With r²SCAN, we obtain for rhombohedral Mn5Al8 a volume per atom of 14.5 Å3/atom. With a hybrid's calculation of manganese's light (HSE06 ΔSCF on r2SCAN+U's structure, scaled to measurement), we obtain for Ca3SiO5 in P63mc a Mn²⁺ photoluminescence (PL) energy of 1.746 eV. With r²SCAN, we obtain for LaPd2Cu in Pnma an elongation of the Wulff polyhedron of 1.08, a flatness of the equilibrium crystal shape of 1.02, a surface area fraction of the dominant form on the equilibrium crystal shape of 17 %, an area-weighted mean surface energy from the Wulff construction of 1.225 J/m2, a formation energy of a 5 nm nanoparticle of -0.466 eV atom⁻¹ and a Wulff shape sphericity Ψ of 0.97. Calculations on HoFe3Ge2 in P63/mmc with r²SCAN (remark: 4f moments left out; the magnetic order is undecided) yield a maximum local moment m_max of 2.79 μ_B, a saturation magnetic polarisation Js of 0.00 T, a spin polarization ratio at the Fermi energy (absolute value) of 0.00 % and an energy of the lowest non-ferromagnetic order relative to the ferromagnetic state of -3 meV per magnetic atom. In the lab, PrPO4 (P21/c) shows a volume of 12.30 Å³/atom (diffraction). Calculations on monoclinic PrPO4 with r2SCAN+rVV10 yield a volume per atom of 12.3 Å3/atom. With r²SCAN, we obtain for Ba7In3O2 in I4/mmm a magnetic moment of 0.00 μB per atom. Calculations on a neutral C vacancy in Nb2C in Fd-3m with r²SCAN yield a net moment change per monovacancy (ΔM_vac) of 0.00 μ_B. With r²SCAN, we obtain for interstitial O in LaMgGeSi in I41/amd an O binding energy (one added atom) of 5.16 eV, a V(host + one O atom) − V(host) of -1.2 Å^3 and a change in total magnetic moment of the cell on adding one O atom of 0.00 μ_B. With HSE06, as a correction to r2SCAN, we obtain for a (01-12) slab of Sc4In2O9 in P-3c1 a depth of the HSE06 conduction band minimum below the vacuum level of 1.29 eV and a HSE06 ionization potential of the most stable surface of 6.76 eV. Calculations on a (102) slab of Sc2Au in Pnma with GGA-PBEsol yield a surface energy of 1.51 J/m2. With the study of adsorption in HSE06+D4 (starting from r2SCAN's structures), we obtain for a (010) slab of Cu2HgGeSeS3 in Cm a CO adsorption energy (HSE06+D4) of -0.82 eV. Calculations on a Va_Se (q = 0) center in ordered Mg0.5Hg0.5Se in Pmn21 (Se-rich) with r2SCAN+rVV10 yield a defect formation energy of 1.91 eV. With band alignment in G0W0 (on r2SCAN's bands), we obtain for a (001) slab of Sr3Al2O6 in I4/mmm a G0W0 ionization potential of the most stable surface of 5.25 eV and an EA (G0W0) of 0.67 eV. Measurements on Ca3Al2O6 (Pm-3m) find a volume of 13.43 Å³/atom (diffraction). With r²SCAN, we obtain for Ca3Al2O6 in P1 a volume per atom of 14.4 Å3/atom. With r²SCAN, we obtain for a (11-20) slab of Cu2ZrSn in P63/mmc (remark: on (11−20), with the saddle 0.57 eV below the gas) an activation barrier Ea for dissociative adsorption of H2O(g) calculated with the r2SCAN functional of 0.00 eV. With r²SCAN, we obtain for NiRuS4 in P21/c a maximum local moment m_max of 1.24 μ_B, a saturation magnetic polarisation Js of 0.00 T and an energy of the lowest non-ferromagnetic order relative to the ferromagnetic state of -68 meV per magnetic atom.